First-principles data

revPBE run on AgCu5Sn2 intermetallic (Pm, no. 6), ε = +2.4% along [001], all other strain components zero finished: electronic density of states near the Fermi level (within about 0.2 eV) = 0.258 states/eV per atom
PBE0@PBE run on InAlN2 (I-42d) finished: calculated band gap E_g = 2.97 eV [experiment: Al0.5In0.5N (alloy, wurtzite, P63mc): optical gap = 2.56 eV (film, sputtered on sapphire, degenerate n-type 10^20-10^21 cm-3, Burstein-Moss shifted)]
PBE run on ordered InTe0.5Se0.5, freestanding sheet, biaxial in-plane strain ε = -1% (remark: without LO-TO splitting) finished: top zone-centre optical mode = 206 cm⁻¹
PBE run on ordered NbS1.5Te0.5 (P3m1, no. 156) finished: electronic density of states near the Fermi level (within about 0.2 eV) = 0.940 states/eV per atom
PBEsol run on strontium lead hafnium oxide (SrPbHf2O6) (I-42m, no. 121) (remark: doubtful) finished: harmonic average of the effective mass of holes over crystal directions = 1.701 m₀
PBEsol run on vanadium titanium zirconium nitride (VTi2ZrN4) (P2/m, no. 10), (010) in-plane biaxial strain of -2% finished: atomic volume = 9.5 Å3/atom
LDA run on WMoAl10 (P312) finished: electronic density of states near the Fermi level (within about 0.4 eV) = 0.195 states/eV per atom
PET-OMAD-S (machine-learned potential) run on ordered Ta0.8Nb0.2C (C2/m, no. 12) finished: lowest optical phonon frequency at Γ (imaginary shown as negative) = 87.43 cm⁻¹
PBE run on ordered Ge0.5Si2Sn0.5C2 (R3m, no. 160), (0001) in-plane biaxial strain of +0.8% finished: cell parameter a = 3.323 Å, c = 42.40 Å, volumetric mass density = 4.323 g/cm3, mean nearest-neighbour distance = 1.972 Å, minimum first-shell distance around Si = 1.849 Å, distance from Si to its farthest first-shell neighbor = 2.007 Å
PBEsol run on magnesium manganese selenide (Mg2MnSe3) (C2/m, no. 12), (100) in-plane biaxial strain of +2% finished: net magnetization = 0.00 μB/atom
PBEsol run on titanium tantalum carbide (TiTaC2) (R-3m, no. 166), (0001) in-plane biaxial strain of +1% finished: electronic density of states near the Fermi level (within about 0.2 eV) = 0.297 states/eV per atom, ⟨v_F⟩ = 6.639 10⁵ m/s, E(ε) − E(0) = 3.845 meV atom⁻¹, mean in-plane stress σ_∥ (positive = tensile) = 6.029 GPa
SevenNet-l3i5 (machine-learned potential) run on Pt2IrAg intermetallic (C2/m, no. 12) finished: bulk modulus = 171 GPa
PBE+D3(BJ) run on mercury telluride (HgTe) (P3221, no. 154) finished: bulk modulus = 30 GPa [experiment: HgTe (F-43m): bulk modulus = 43.7 GPa (single crystal, 290 K, from measured single-crystal stiffnesses)]
PBEsol run on monoclinic AlGaO3 (C2/m, no. 12) (remark: doubtful: it includes the strain energy of another functional's geometry) finished: formation energy per atom = -2.49 eV/atom
LDA run on hafnium niobium sulfide (HfNb3S8) (P-3m1, no. 164) finished: electronic density of states near the Fermi level (within about 0.4 eV) = 0.463 states/eV per atom
GW (G₀W₀@PBE) run on B20 FeSi (remark: doubtful: the step to a band edge, which was taken from another method's bands, may not hold here) finished: calculated band gap E_g = 0.16 eV [experiment: band gap = 0.06 eV (electrical transport)]
PBEsol run on Ti3SeS2 (P-6m2, no. 187), ε_[0001] = +1%, uniaxial finished: calculated band gap E_g = 0.00 eV
r2SCAN run on iridium manganese antimonide (IrMnSb) (F-43m, no. 216), constrained to the NiMnSb lattice finished: electronic density of states near the Fermi level (within about 0.2 eV) = 0.376 states/eV per atom, ⟨v_F⟩ = 5.177 10⁵ m/s, spin polarization P close to the Fermi level = 54.62 %, maximum local spin moment = 3.301 Bohr magnetons
PBE run on Ti3Si3N8 (R-3m, no. 166) finished: electron band mass = 0.64 m₀
PBEsol run on copper chromium oxide (CuCrO2) (C2/m, no. 12) finished: atomic volume = 10.5 Å3/atom [experiment: CuCrO2 (R-3m): volume = 10.91 Å³/atom (diffraction)]
RPBE run on Ga-I, (001) in-plane biaxial strain of -2.4% finished: lowest optical phonon frequency at Γ (imaginary shown as negative) = 58.31 cm⁻¹
PW91 run on yttrium chloride (YCl3), freestanding sheet, constrained to the InCl3 lattice finished: calculated band gap E_g = 4.70 eV
HSE06@PBE run on ordered Ge0.25Si0.75O2 (C2, no. 5), (001) in-plane biaxial strain of +2% finished: calculated band gap E_g = 6.50 eV
PBEsol run on TaC (P-6m2), on the lattice of TaN (remark: without LO-TO splitting) finished: top zone-centre optical mode = 599 cm⁻¹
PBE run on monoclinic WO3 (P21/c, no. 14), ε_[001] = +1.6%, uniaxial (remark: doubtful: the cells may differ in a second way, such as a distortion that only some of them made, so their differences needn't come from the stated change) finished: calculated band gap E_g = 1.13 eV [experiment: unstrained WO3 (P21/c): band gap = 2.6 eV (bulk)]
PBEsol run on tetragonal SrC2 (I4/mmm), +3% uniaxial strain along [001], other dimensions held finished: E(ε) − E(0) = 8.345 meV atom⁻¹, axial stress under uniaxial loading (tensile positive) = 4.707 GPa
r2SCAN run on gallium scandium nitride (GaSc5N6) (P-6m2, no. 187) finished: calculated band gap E_g = 1.38 eV
PBE+D3(BJ) run on ordered ReS1.5Se0.5 (P3m1, no. 156) (remark: without LO-TO splitting) finished: top zone-centre optical mode = 367 cm⁻¹
PBEsol run on zinc-blende Si0.5Ge0.5 (F-43m, no. 216) finished: atomic volume = 21.5 Å3/atom
PBE run on ordered W0.5Mo0.5 (Cmmm, no. 65), (001) in-plane biaxial strain of -2% finished: E(ε) − E(0) = 19.15 meV atom⁻¹, mean in-plane stress σ_∥ (positive = tensile) = -10.13 GPa
CHGNet 0.3.0 (machine-learned potential) run on IrAg intermetallic (Cmmm, no. 65) finished: atomic volume = 16.2 Å3/atom
HSE06 run on Ga2PAs (P3m1) finished: calculated direct band gap = 1.349 eV [experiment: GaP0.5As0.5 (alloy, F-43m): smallest direct gap = 2.04 eV (polycrystal, 1e+17 carriers per cm³, 300 K, electroreflectance)]